MnFePdGa (F-43m) by HSE (remark: doubtful; without LO-TO splitting) -> highest optical phonon frequency at Γ 243 cm-1
orthorhombic Hf$_3$Se (Cmcm, orthorhombic) by r²SCAN (remark: without LO-TO splitting) -> highest optical phonon frequency at Γ 208 cm-1
monoclinic Sn$_2$Bi$_2$Te$_5$ (Cm, monoclinic) by PET-OMat-S (machine-learned potential) (remark: without LO-TO splitting) -> highest optical phonon frequency at Γ 129 cm-1
monoclinic Sc$_3$HfZr$_2$P$_6$ (C2/m, monoclinic) by GGA-PBEsol (remark: without LO-TO splitting) -> highest optical phonon frequency at Γ 357 cm-1
tetragonal Ba$_4$Hf$_3$O$_{10}$ (I4/mmm, tetragonal), at 4 GPa by r²SCAN (remark: without LO-TO splitting) -> highest optical phonon frequency at Γ 736 cm-1
Cd6S5Te (P3m1) by Stillinger-Weber (force field) (remark: without LO-TO splitting) -> highest optical phonon frequency at Γ 374 cm-1
tetragonal VPt (P4/mmm, tetragonal), +4.5% biaxial strain in the (100) plane by GGA-PBEsol (remark: without LO-TO splitting) -> highest optical phonon frequency at Γ 168 cm-1
orthorhombic Ca$_2$Cd$_2$AsS$_2$Cl (Imm2, orthorhombic), on the lattice of Ca2Mg2AsS2Cl by r²SCAN (remark: without LO-TO splitting) -> highest optical phonon frequency at Γ 310 cm-1
tetragonal CsRbH$_2$Br$_4$ (I422, tetragonal), on the lattice of CsRbH2Cl4 by r²SCAN (remark: without LO-TO splitting) -> highest optical phonon frequency at Γ 987 cm-1
Ta2Mo3 (R-3m) by r²SCAN (remark: without LO-TO splitting) -> highest optical phonon frequency at Γ 244 cm-1
monoclinic SiC (C2/m, monoclinic), -3.6% uniaxial strain along [100], other dimensions held by GGA-PBEsol (remark: without LO-TO splitting) -> highest optical phonon frequency at Γ 1047 cm-1 [lab value: unstrained SiC (3-layer polytype, F-43m): highest zone-centre phonon = 795 cm⁻¹ (Raman)]
monoclinic Cu$_4$Hg$_2$SiGeS$_8$ (Pm, monoclinic), +0.5% uniaxial strain along [100] by r²SCAN (remark: without LO-TO splitting) -> highest optical phonon frequency at Γ 500 cm-1
In3AlAs3Sb (Pmm2), at 1 GPa by r²SCAN (remark: without LO-TO splitting) -> highest optical phonon frequency at Γ 343 cm-1
trigonal NaCuCdS$_2$ (P3m1, trigonal) by GGA-PBEsol (remark: without LO-TO splitting) -> highest optical phonon frequency at Γ 263 cm-1
monoclinic Mg$_2$SiGe$_2$ (Cm, monoclinic) by PET-OMat-S (machine-learned potential) (remark: doubtful: it relaxed to a cell whose proportions differ from the given one's by over 8%; without LO-TO splitting) -> highest optical phonon frequency at Γ 336 cm-1
orthorhombic ordered Pd$_2$Si$_{0.5}$Ge$_{0.5}$ (Imma, orthorhombic) by MACE-MPA-0 (machine-learned potential) (remark: without LO-TO splitting) -> highest optical phonon frequency at Γ 395 cm-1